Simulation summary

DFT (PBEsol) gives orthorhombic La2Co2PbGe3Si2 (No. 45) a volume of 19 Å³/atom.

hybrid DFT (HSE06) gives tetragonal SrHg4Ge3 (No. 123) a volume of 25 Å³/atom.

DFT (r2SCAN) predicts that monoclinic Sr2SnH8 (No. 12) has a volume of 15 Å³/atom.

PET-OMAD-S (machine-learned potential) gives rhombohedral Sn2Hg2SeTe3 (No. 166) a formation energy of -0.2 eV/atom.

r2SCAN+D3(BJ) gives triclinic C18H10Te4 (No. 2) (remark: without LO-TO splitting) a highest zone-center phonon of 3208 cm-1.

DFT (r2SCAN) predicts that GaAl3N4 (Imm2) has a volume of 10 Å³/atom.

hybrid DFT (HSE06) predicts that rhombohedral ScTi2VO6 (No. 146) (R3 ordering, 100% unlike pairs) (remark: doubtful: the run may have ended in a false, metastable or unconverged electronic or spin state) has a magnetic moment of 0.2 μB/atom.

hybrid DFT (HSE06) gives orthorhombic Mg2AgAlS4 (No. 39) an energy relative to the I-42m order of 29.79 meV/atom.

MS-PBEl predicts that orthorhombic ZrPdSb (No. 62) has a formation energy of -0.9 eV/atom.

PET-OMAD-S (machine-learned potential) predicts that orthorhombic Ta6W5Nb (No. 71) (-1.5% (001) biaxial strain) has a volume of 17 Å³/atom.

DFT (PBEsol) predicts that rhombohedral Fe3Ge2 (No. 166) (ferromagnetic alignment) (remark: doubtful) has a spin polarisation near the Fermi level of -56.06 %.

PET-MAD-S 1.6 (machine-learned potential) predicts that W4N3 (Cmmm) has a lowest optical phonon at the zone centre (negative if imaginary) of 116.1 cm⁻¹.

DFT (r2SCAN) predicts that rhombohedral Sn3Si3C8 (No. 160) (at 6 GPa) has a density of states within about 0.4 eV of the Fermi level of 0.038 states/eV per atom.

DFT (LDA) gives rhombohedral Mg2CdZn4O7 (No. 160) (remark: doubtful: it includes the strain energy of another functional's geometry) a formation energy of -2.0 eV/atom.

r2SCAN+D3(BJ) predicts that monoclinic C5H5ClIN (No. 11) has a volume of 14 Å³/atom. In the lab, C5H5ClIN (P21/m) shows a volume of 14.63 Å³/atom (295 K, diffraction).

DFT (r2SCAN) predicts that NiAs-type ScTe (No. 194) (uniaxial strain ε = -1.6% along [11-20]) (remark: doubtful) has a lattice constant c of 6.985 Å. In the lab, unstrained ScTe (NiAs type, P63/mmc) shows a = 4.122, c = 6.735 Å.

HSE06+D3(BJ) gives monoclinic C2H4N4 (No. 14) (at 1 GPa) a theoretical smallest direct gap of 6.313 eV and a hole mass (harmonic mean over directions) of 5.596 m_e.

r2SCAN+rVV10 gives monoclinic Hf2SnSe6 (No. 12) a density of 6.668 g/cm³, a mean distance to the nearest neighbour of 2.658 Å, a lattice constant a of 16.86 Å, a lattice constant b of 3.772 Å, a lattice constant c of 7.682 Å and a β of the conventional cell of 104.6 °.

DFT (LDA) gives trigonal CdHgSTe (No. 156) ((11-20) biaxial strain, ε_∥ = +1.5%, ε_⊥ = 0) an energy relative to the unstrained cell of 4.579 meV/atom and a mean in-plane stress, positive in tension of 1.642 GPa.

DFT (PBEsol) predicts that orthorhombic Ta7V (No. 47) has a density of states within about 0.2 eV of the Fermi level of 1.396 states/eV per atom.

G0W0+BSE gives cubic Rb2PdH6 (No. 225) a binding energy of the lowest direct exciton of 1.373 eV and a refractive index at 589 nm with excitons of 1.765.

B1WC gives tetragonal ScNbO4 (No. 115) a theoretical band gap of 3.2 eV. When ScNbO4 (monoclinic wolframite-type, P2/c) is measured, the band gap is 4.8 eV (powder, UV-vis diffuse reflectance).

PBEsol+DMFT gives tetragonal Mg4Ta2Pd3Pt3 (No. 123) a largest lasting moment of a d shell in the paramagnet of 0.021 μB, a largest instantaneous moment of a d shell of 0.679 μB and a mass enhancement of the quasiparticles of 1.003.

EAM (force field) gives trigonal NiAg4Al5 (No. 156) (remark: doubtful: it relaxed to a cell whose proportions differ from the given one's by over 8%) a lowest optical phonon at the zone centre (negative if imaginary) of 22.70 cm⁻¹.